crystal  symmetry  theory  remark  compression modulus [GPa]  measured
AuNi4  C2/m  PET-OMat-S (machine-learned potential)  -  183  -
HfTa4Ir5  P4/mmm  PET-OMat-S (machine-learned potential)  -  249  -
In8Au  I4/mmm  PBEsol  -  50  -
MnScGe  P4/nmm  PET-OMat-S (machine-learned potential)  -  102  -
chalcopyrite CdSiP2  -  SevenNet-0 (machine-learned potential)  -  69  bulk modulus 97 GPa (chalcopyrite)
Fe3CuSb4Te4  Pm  PET-OMat-S (machine-learned potential)  not the ground state  37  -
Mo4WNb2Ta  P2/m  r²SCAN  -  245  -
Al4NiSc2Si2  I4/mmm  PBEsol  -  108  -
AlAuTi  F-43m  HSE06  -  134  -
AlCuRu  F-43m  LDA  -  172  -
MnCoFe6Pt2Ni6  Cm  SevenNet-0 (machine-learned potential)  -  122  -
Al2Ni2Ru3Ti3  Amm2  PET-OMat-S (machine-learned potential)  -  185  -
AuCuCa2  Cmmm  r²SCAN  -  48  -
Hg4Pd3Zr  I4/mmm  MACE-MPA-0 (machine-learned potential)  -  99  -
V2Ti2SiC2  C2/m  MACE-MPA-0 (machine-learned potential)  doubtful: it relaxed to a cell whose proportions differ from the given one's by over 8%  117  -
TiZrMg2  P4mm  EAM (force field)  doubtful: it relaxed to a cell whose proportions differ from the given one's by over 8%  71  -
NbRuGe  P-6m2  PBEsol  -  228  -
CaAgF3  R3c  PBEsol  -  61  -
In4Al2P3SbAs2  R3  PET-OMAD-S (machine-learned potential)  -  60  -
AlFeCrW  F-43m  PET-OMat-S (machine-learned potential)  -  211  -
NbTaBa2O6  Fm-3m  SevenNet-l3i5 (machine-learned potential)  -  168  -
RbCsHCl  R3m  PBEsol  -  12  -
CoWGe2Si2  P4/mmm  HSE06  -  195  -
ZrGeO4  I41/a  MACE-MPA-0 (machine-learned potential)  -  206  bulk modulus 238 GPa (high-pressure angle-dispersive powder X-ray diffraction)